Computed values

optB88-vdW gives Cu3Au-type MnPt3 (FM ordering) a mean atomic volume of 15.2 Å³/atom. In experiments on MnPt3 (Pm-3m), the volume is 14.80 Å³/atom (diffraction).
PBEsol gives YB6 (Pm-3m, no. 221) a mean atomic volume of 9.7 Å³/atom.
GW (G0W0 from LDA) predicts that CsKMgTe2 (P-4m2, no. 115) has a calculated minimum direct energy gap of 2.606 eV.
PBE+D3(BJ) predicts that Sb2Se2Te (R-3m, no. 166) (biaxial ε∥ = +2%, (0001) plane) has a lattice strain Δd/d0 of the (0001) planes of -2.218 %.